At the B3LYP level, trigonal AlSc2N3 in P-3m1 shows a calculated E_gap of 2.0 eV.
At the DFT-r2SCAN level, orthorhombic Be2MnV2O6 in Pnnm shows a net spin moment of 0.8 μ_B/atom.
When SrZrO3 (Pnma) is measured, the bulk modulus is 157 GPa (powder, quoted from McKnight et al. and Knight and Bull). At the DFT-PBEsol level, cubic SrZrO3 shows a bulk modulus B of 169 GPa.
At the DFT-PBE level, monoclinic Sn3GeSi2N8 in Pm (+1% uniaxial strain along [001]) shows a longest Ge bond length in the first coordination shell of 1.878 Å and an average transverse strain of -0.354 %.
According to DFT-PBEsol, orthorhombic Y2PF3 in Cmmm has a calculated E_gap of 0.9 eV.
At the PBE0 level, tetragonal HfZrO4 in P-4m2 shows a calculated E_gap of 6.7 eV.
Experimentally, PbSe (Fm-3m) has a zone-centre TO phonon of 44 cm⁻¹ (NaCl type, 77 K). According to DFT-PBEsol, B1 PbSe (remark: without LO-TO splitting) has a highest optical phonon frequency at Γ of 49 cm⁻¹.
At the DFT-PBEsol level, trigonal SiSn in P3m1 (remark: doubtful: the gap is so narrow that the bands may be crossed or inverted) shows a calculated minimum direct band gap of 0.054 eV.
According to SevenNet-0 (machine-learned potential), B2 CoAl in Pm-3m (remark: without LO-TO splitting) has a highest optical phonon frequency at Γ of 247 cm⁻¹.
At the DFT-PBEsol level, LaAl2Ge2 in P-3m1 (-1.5% biaxial strain in the (0001) plane) shows a frequency of the lowest Γ-point optical mode (negative values denote imaginary frequencies) of 102.0 cm⁻¹.
According to DFT-PBEsol, rhombohedral Li4CaMgSi2 in R3m (-2% biaxial strain in the (0001) plane) has a density of electronic states g(E) within roughly 0.2 eV on either side of the Fermi level of 0.215 states/eV per atom, a strain energy of 3.474 meV atom⁻¹ and an average in-plane normal stress (+ tensile, − compressive) of -1.496 GPa.
In the lab, unstrained TiO2 (rutile, P42/mnm) shows a highest zone-centre phonon of 826 cm⁻¹ (single crystal, B2g mode). According to MACE-MPA-0 (machine-learned potential), rutile TiO2 in P42/mnm (+0.5% biaxial strain in the (001) plane) (remark: without LO-TO splitting) has a highest optical phonon frequency at Γ of 751 cm⁻¹.